Calculated properties

ZrSiS (P4/nmm) | DFT-PBE | bulk modulus: 126 GPa [expt.: bulk modulus = 141 GPa (tetragonal PbFCl-type, high-pressure synchrotron XRD)]
Cs-Ba-Mg-Bi compound Cs$_3$BaMg$_2$Bi$_3$ (Pmmn) | r²SCAN+rVV10 | bulk modulus: 18 GPa
Sc-Pd compound ScPd (Pnma) | DFT-r2SCAN | bulk modulus: 108 GPa
EuP2N4 (I-4) | DFT-PBE | bulk modulus: 129 GPa
platinum aluminum phosphide Pt$_5$AlP (P4/mmm) | DFT-r2SCAN | bulk modulus: 241 GPa
Sc-Ir-Cu-Zn compound Sc$_2$Ir$_3$Cu$_6$Zn$_6$ (I4/mmm) | DFT-r2SCAN | bulk modulus: 152 GPa
AlSbO$_3$ (R-3) | r²SCAN+rVV10 | bulk modulus: 49 GPa
thallium scandium fluoride TlSc$_2$F$_7$ (C2/m) | r²SCAN+rVV10 | bulk modulus: 21 GPa
Y2Be2O5 (C2/c) | DFT-r2SCAN | bulk modulus: 163 GPa
PbMgGe$_2$O$_6$ (C2/m) | r²SCAN+rVV10 | bulk modulus: 115 GPa
Cs$_2$TeF$_6$ (Fm-3m) | DFT-r2SCAN | bulk modulus: 14 GPa
titanium tungsten molybdenum carbide Ti$_3$W$_2$Mo$_4$C$_9$ (R-3m) | DFT-r2SCAN | bulk modulus: 339 GPa
aluminum oxide Al$_2$O$_3$ (Pbcn) | DFT-PBE | bulk modulus: 230 GPa [expt.: Al2O3 (R-3c): bulk modulus = 252 GPa (300 K, isothermal, isotropic average from single-crystal moduli)]
tungsten beryllium boride WBeB (Pnma) | DFT-r2SCAN | bulk modulus: 273 GPa
trirutile MgTa$_2$O$_6$ | DFT-r2SCAN | bulk modulus: 194 GPa [expt.: bulk modulus = 205.8 GPa (powder, high-pressure synchrotron X-ray diffraction)]
barium dysprosium nickel oxide BaDy$_2$NiO$_5$ (Immm) | DFT-PBE | bulk modulus: 134 GPa
titanium iron phosphide TiFe$_2$P$_2$ (Pnma) | DFT-r2SCAN | bulk modulus: 220 GPa
Cu$_4$IBr$_2$Cl (Pm) | r²SCAN+rVV10 | bulk modulus: 52 GPa
Lu-Os compound LuOs$_2$ (Fd-3m) | DFT-r2SCAN | bulk modulus: 238 GPa
La4YS4Cl (C2/m) | DFT-r2SCAN | bulk modulus: 79 GPa
NaSiH$_3$ (Pnma) | DFT-r2SCAN | bulk modulus: 17 GPa
Yb2CdPb (Fm-3m) | DFT-r2SCAN | bulk modulus: 44 GPa
LuWB4 (Cmmm) | DFT-r2SCAN | bulk modulus: 235 GPa
famatinite (Cu$_3$SbS$_4$) | DFT-PBE | bulk modulus: 69 GPa